At the HSE03 level, a (11-20)-oriented rhombohedral PbSnSe2 surface [R-3m] (t_film = 4.3 Å) shows an ionization potential of 5.00 eV.

According to HSE06@PBE, a substitutional Sb impurity at the Cd site in a sheet of CdCl2 (25% Sb substitution) has an ionization potential of 5.80 eV.

According to DFT (PBEsol), a (10-10)-oriented trigonal Mg2ZnO3 surface [P-3m1] (t_film = 7.8 Å) has an ionization potential of 4.06 eV.

At the DFT (PBEsol) level, a (001)-oriented tetragonal GeSiO4 surface [P-421m] (t_film = 11.2 Å) shows an ionization potential of 6.41 eV.

At the DFT (PBEsol) level, a (001) slab of GeO2 (ca. 7 Å thick, outermost germanium exchanged for titanium) shows an ionization potential of 5.47 eV.

According to rSCAN, a 2D sheet of Tl2O has an ionization potential of 5.06 eV.

At the rev-vdW-DF2 level, a 2D sheet of monoclinic SnGeS2Se2 [C2/m] (2L) shows an ionization potential of 5.99 eV.

At the HSE06@PBE level, a sheet of GeSb2Se2Te2 (remark: doubtful) shows an ionization potential of 6.09 eV.

At the RPBE level, the (001) face of tetrarooseveltite (BiAsO4) (t_film = 5.9 Å) shows an ionization potential of 7.16 eV.

According to HSE06@PBE, a 2D sheet of InTe has an ionization potential of 5.34 eV.

At the DFT (PBE) level, the (11-20) surface of wurtzite InP [P63mc] (8.3 Å film) shows an ionization potential of 5.37 eV. When InP (F-43m) is measured, the ionisation energy is 5.75 eV.

At the r²SCAN+D3(BJ) level, a 2D sheet of rhombohedral Sb2Se3 (2L) shows an ionization potential of 5.34 eV. As measured, Sb2Se3 (orthorhombic, Pbnm setting, Pnma) has an ionisation energy of 5.13 eV ((100) face, XPS valence band edge and secondary electron cut-off).

According to DFT (LDA), a (11-20)-oriented rhombohedral In2Ga3P5 surface [R3m] (t_film = 5.9 Å) has an ionization potential of 5.45 eV.

According to PBE+D3(BJ), a (100)-oriented orthorhombic ZnSiN2 surface [Pna21] (t_film = 10.6 Å) has an ionization potential of 5.31 eV.

At the WC level, the (10-10) surface of α-quartz SiO2 [P3221] (11.4 Å film) shows an ionization potential of 7.41 eV. In experiments on SiO2 (amorphous), the ionisation energy is 9.4 eV.

At the DFT (LDA) level, a 2D sheet of beta-HfNI (3L) shows an ionization potential of 5.20 eV.

According to HSE06@PBE, a sheet of alpha-MgCl2 [R-3m] (3 layers) has an ionization potential of 9.09 eV.

According to hybrid DFT (HSE06), a (100) film of ZrTiO4 (about 10 Å thick) has an ionization potential of 7.38 eV.

According to DFT (PBE), a (010)-oriented orthorhombic Cd2MnS3 surface [Imm2] (t_film = 12.1 Å) has an ionization potential of 5.15 eV.

According to HSE06@PBE, a (11-20)-oriented rhombohedral YAlO3 surface [R-3c] (t_film = 7.9 Å) has an ionization potential of 7.74 eV.

According to DFT (PBE), a (010)-oriented TiO2-II surface (t_film = 11.0 Å) has an ionization potential of 7.06 eV. As measured, TiO2 (anatase, I41/amd) has an ionisation energy of 7.3 eV (valence band maximum relative to vacuum).

At the PBE0@PBE level, a (100)-oriented tetragonal ZrSiO4 surface [I41/amd] (t_film = 9.9 Å) shows an ionization potential of 9.10 eV.

According to DFT (PBE), a (11-20)-oriented trigonal CdHgS2 surface [P3m1] (t_film = 6.3 Å) has an ionization potential of 5.97 eV.

According to DFT (PBEsol), a (110)-oriented cubic Si surface [Ia-3] (H-terminated 7.1 Å slab) has an ionization potential of 4.67 eV.

At the DFT (PBEsol) level, a 2D sheet of ScSb3Te6 shows an ionization potential of 5.12 eV.

At the DFT (LDA) level, a (001)-oriented orthorhombic Nb3N5 surface [Cmcm] (t_film = 5.2 Å) shows an ionization potential of 5.54 eV.

At the DFT (r2SCAN) level, a 2D sheet of trigonal WSSe [P-3m1] (2L) shows an ionization potential of 4.72 eV.

At the DFT (PBEsol) level, the (110) surface of HfSiO4 [F-43m] (8.7 Å film) shows an ionization potential of 5.88 eV.

At the revTPSS level, a (11-20)-oriented trigonal B3As2Sb surface [P3m1] (t_film = 3.5 Å) shows an ionization potential of 5.21 eV.

At the DFT (PBE) level, a (110)-oriented tetragonal BeZnSe2 surface [I-42d] (t_film = 9.7 Å) shows an ionization potential of 5.86 eV.

At the DFT (PBEsol) level, a (100)-oriented orthorhombic GeTiO4 surface [Cmmm] (t_film = 6.4 Å) shows an ionization potential of 7.82 eV.

At the rVV10 level, a (100)-oriented ferroelectric orthorhombic HfO2 surface (t_film = 10.4 Å) shows an ionization potential of 7.31 eV.